First-principles data

| crystal | space group | system | experiment | functional | remark | result |
|---|---|---|---|---|---|---|
| ordered Sn0.125Ge0.125Si0.75 | #25 | P = 4 GPa | - | hybrid DFT (HSE06) | - | calculated minimum direct band gap 0.775 eV |
| Sr-Pt-Zn compound SrPtZn2 | #160 | - | - | hybrid DFT (HSE06) | doubtful: it includes the strain energy of another functional's geometry | E_f -0.60 eV atom⁻¹ |
| Ba2SrPbPt2O6 | Cm | -1.6% biaxial strain in the (010) plane | - | DFT (r2SCAN) | - | cell volume per atom 16.2 A^3/atom |
| Mg-Ta-Au compound MgTaAu2 | #139 | - | - | DFT-PBEsol | - | bulk modulus 158 GPa |
| As2Sb2SeSTe4 | P2/m | - | - | HSE06+D3(BJ) | - | bulk modulus 46 GPa |
| Ba3S2Te | #164 | - | - | WC | - | CBM effective mass 0.40 mₑ |
| francium lutetium selenide FrLuSe2 | #166 | (10-10) biaxial strain, ε = -0.8% | - | DFT (r2SCAN) | - | lowest zone-centre optic mode frequency (negative when imaginary) 45.18 1/cm; mean high-frequency relative permittivity 5.329; static refractive index n(0) averaged over directions 2.308 |
| fluorite-type CoSi2 | Fm-3m | -3% uniaxial strain along [111] | - | hybrid DFT (HSE06) | - | calculated band gap 0.00 eV |
| Hf2Mn | I4/mmm | - | - | hybrid DFT (HSE06) | - | single-crystal elastic constant C13 66.01 GPa; single-crystal elastic constant C33 223.7 GPa; single-crystal elastic constant C44 73.87 GPa; ν (Hill average) 0.257; longitudinal sound speed in the polycrystalline material 4.273 km s⁻¹; transverse elastic wave velocity in the polycrystal 2.444 km s⁻¹ |
| Mg-Au-Cd-Ga compound Mg4Au4Cd3Ga | #215 | - | - | DFT-PBEsol | - | bulk modulus 71 GPa |
| Cu-Ag compound Cu7Ag | #225 | - | - | DFT-PBEsol | - | calculated band gap 0.00 eV |
| MgRuSi2O6 | #12 | - | - | HSE03 | - | cell volume per atom 10.7 A^3/atom |
| Sr2IrBiO6 | P-1 | - | - | DFT (r2SCAN) | not the ground state; doubtful | bulk modulus 133 GPa |
| Mg-Y-Pd compound MgYPd4 | #216 | - | - | DFT-PBEsol | - | DOS within ~0.2 eV of E_F 0.418 states/eV per atom; Voigt–Reuss–Hill shear modulus 53.80 GPa; aggregate Young's modulus Y (VRH) 142.7 GPa; single-crystal elastic constant C11 192.0 GPa; single-crystal elastic constant C12 109.5 GPa; single-crystal elastic constant C44 64.28 GPa |
| strontium arsenide Sr3As2 | #164 | - | - | DFT-PBEsol | - | Debye temperature (elastic) 211.3 K |
| Hf4Si2CN | #164 | - | - | PET-MAD-S 1.6 (machine-learned potential) | - | Voigt–Reuss–Hill shear modulus 88.58 GPa; aggregate Young's modulus Y (VRH) 220.4 GPa; single-crystal elastic constant C11 242.2 GPa; single-crystal elastic constant C12 86.92 GPa; single-crystal elastic constant C13 107.6 GPa; single-crystal elastic constant C33 205.6 GPa |
| ordered Mg0.5Zn0.5O | #123 | - | Mg0.5Zn0.5O (alloy, P63mc): band gap = 4.5 eV (film) | hybrid DFT (HSE06) | - | calculated band gap 3.32 eV |
| Y-Ni-Al compound Y3NiAl5 | #189 | - | - | DFT-PBEsol | - | cell volume per atom 19.6 A^3/atom |
| lithium zinc scandium oxide LiZn2ScO4 | #121 | - | - | DFT-PBEsol | - | single-crystal elastic constant C13 96.04 GPa; single-crystal elastic constant C33 139.1 GPa; single-crystal elastic constant C44 50.42 GPa; ν (Hill average) 0.361 |
| Hg5ZnSe2Te4 | #156 | - | - | M05 | - | calculated band gap 0.97 eV |
| yttrium platinum phosphide YPt3P | #99 | - | - | r²SCAN+SOC | - | E_f -1.09 eV atom⁻¹ |
| CdPb3S3Se | #47 | - | - | DFT (r2SCAN) | - | ρ 7.327 g cm⁻³; ⟨d_NN⟩ 2.903 Å; cell length a 4.171 Å; b lattice parameter 5.904 Å; lattice parameter c 8.368 Å; mean Cd-site bond distance (CN = 6) 2.873 Å |
| cadmium hafnium oxide Cd6HfO8 | #225 | - | - | hybrid DFT (HSE06) | - | calculated band gap 1.56 eV |
| beryllium zinc sulfide BeZnS2 | #115 | (001) biaxial strain, ε = +3% | - | rSCAN | - | cell volume per atom 17.3 A^3/atom |